Computed values

Cl3 Cs1 Mg1 (R-3m); LDA; atomic volume: 26 Å3/atom
S1 Te1 W1 (P-6m2), +2.4% biaxial strain in the (0001) plane, other dimensions held; PET-MAD-S 1.6+D3(BJ) (machine-learned potential) (remark: without LO-TO splitting); highest-frequency Γ mode without LO–TO splitting: 400 cm^-1
As1 O8 P1 Sc2 (I-4m2), +1% uniaxial strain along [100]; PBE; computed band-gap energy: 3.9 eV
Ni3 Pt1 Si4 (Pm), -0.5% biaxial strain in the (001) plane; SCAN; density of states within about 0.2 eV of the Fermi energy: 0.276 states/eV per atom
C1 N1 Nb1 W1 (Pmm2), -1.5% biaxial strain in the (010) plane; PET-OMat-S (machine-learned potential); total energy per atom referenced to zero strain: 12.43 meV atom⁻¹; average in-plane stress (σ<sub>xx</sub> + σ<sub>yy</sub>)/2 (tensile > 0): -12.56 GPa
Hf2 O9 Pb3 Zr1 (P4/mmm); PBEsol; lowest zone-center optical phonon frequency (negative if imaginary): -125.2 cm^-1
InGa2TiSb4 (Pmm2), on the lattice of InGa2AlSb4; PBEsol; DOS spin polarization near E<sub>F</sub>: 85.72 %; maximum local spin moment: 0.716 μB
N1 Sr2 (R-3m); LDA (VWN); density of states within about 0.2 eV of the Fermi energy: 0.331 states/eV per atom; mean Fermi velocity ⟨v<sub>F</sub>⟩: 4.561 10⁵ m/s
Ga2AlP2As (P3m1), -3.6% biaxial strain in the (0001) plane; PBE; harmonic average of the effective mass of holes over crystal directions: 0.232 mₑ; total energy per atom referenced to zero strain: 32.25 meV atom⁻¹; average in-plane stress (σ<sub>xx</sub> + σ<sub>yy</sub>)/2 (tensile > 0): -6.972 GPa
Al3 In1 O6 (R-3); PBEsol; harmonic average of the effective mass of holes over crystal directions: 1.973 mₑ; Hill shear modulus: 106.6 GPa; Hill-averaged Young's modulus: 267.6 GPa; C<sub>11</sub>: 403.0 GPa; C<sub>12</sub>: 134.8 GPa
Al5 As6 Ga1 (Pmm2); PBE; computed lowest direct bandgap: 1.413 eV
Cd1 Te3 Zn2 (P6<sub>3</sub>mc); Stillinger-Weber (force field); atomic volume: 30 Å3/atom
Ag5 As1 In1 O6 (P312); SevenNet-0 (machine-learned potential); incompressibility: 114 GPa
alpha-NiS (P63/mmc); r2SCAN+rVV10; formation enthalpy: -0.4 eV per atom; vs measured: formation enthalpy = -92.8 kJ/mol (NiAs type, 298 K)
sudburyite (PdSb) (P63/mmc); PBEsol; mass per unit volume: 9.407 g/cm^3; average nearest-neighbor distance ⟨d<sub>NN</sub>⟩: 2.740 Å; lattice parameter a: 4.086 Å; unit-cell parameter c: 5.571 Å; average distance from the Pd site to its 8 nearest neighbors: 2.751 Å; vs measured: density = 9.37 g/cm³ (sudburyite, directly measured), a = 4.08, c = 5.59 Å (NiAs type (B8))
C2 Ta1 W1 (R-3m), -0.8% uniaxial strain along [1-100]; PBE; density of states within about 0.2 eV of the Fermi energy: 0.366 states/eV per atom; mean Fermi velocity ⟨v<sub>F</sub>⟩: 7.667 10⁵ m/s; total energy per atom referenced to zero strain: 0.997 meV atom⁻¹; stress along the uniaxial loading direction (positive for tension): -3.862 GPa
Ga2 In1 P3 (R3); PBE+D3(BJ); harmonic average of the effective mass of holes over crystal directions: 0.224 mₑ
ZrTiO4 (Cmmm), -0.5% biaxial strain in the (001) plane; PBEsol (remark: doubtful); electron effective mass: 0.90 mₑ
wurtzite AlN, +0.5% uniaxial strain along [0001]; MEAM (force field); atomic volume: 10 Å3/atom; vs measured: unstrained AlN (P63mc): volume = 10.43 Å³/atom (diffraction)
In6 S3 Se2 Te1 (Cm), -2.4% uniaxial strain along [100]; LDA (remark: doubtful: the gap is so narrow that the bands may be inverted); electron effective mass: 0.07 mₑ
BaAlBO3F2 (P-62c), +1.5% uniaxial strain along [0001]; PBEsol; electron effective mass: 0.45 mₑ
Co2 Fe5 Ni3 (P2/m), +2% uniaxial strain along [010], other dimensions held; PBEsol; magnetic moment: 1.8 μB/atom
cubic perovskite BiAlO<sub>3</sub> (Pm-3m), at 2.5 GPa; PBE; relative enthalpy ΔH vs. the R3c polymorph: 59.16 meV atom⁻¹
Bi1 Ta1 Te4 (P-6m2), -2.25% uniaxial strain along [11-20]; optB88-vdW; computed band-gap energy: 0.0 eV
fcc Co; EAM (force field); atomic volume: 11 Å3/atom; vs measured: volume = 11.13 Å³/atom (diffraction)
Cu3 In2 Ni3 Sb2 (Pmm2), on the lattice of Pd3Ni3In2Sb2; LDA; density of states within about 0.2 eV of the Fermi energy: 0.394 states/eV per atom
rock-salt ScN (Fm-3m), +1% biaxial strain in the (111) plane; PBE; atomic volume: 12 Å3/atom; vs measured: unstrained ScN (Fm-3m): volume = 10.94 Å³/atom (diffraction)
Ga2 Ta3 (P4/mbm), +2% biaxial strain in the (110) plane; PET-OMat-S (machine-learned potential); total energy per atom referenced to zero strain: 12.89 meV atom⁻¹; average in-plane stress (σ<sub>xx</sub> + σ<sub>yy</sub>)/2 (tensile > 0): 5.847 GPa
Mo2 Ni1 W1 (Cmm2), +0.8% uniaxial strain along [100]; PBEsol; computed band-gap energy: 0.0 eV
Ge3 Si2 Sn5 (Cm); PET-OMat-S (machine-learned potential); lowest zone-center optical phonon frequency (negative if imaginary): 47.83 cm^-1
CaSe2 (I4/mmm); r2SCAN+rVV10; lowest zone-center optical phonon frequency (negative if imaginary): 24.08 cm^-1
Ga1 La1 Li2 O4 (C2/m), at 10 GPa; PBEsol; electron effective mass: 0.48 mₑ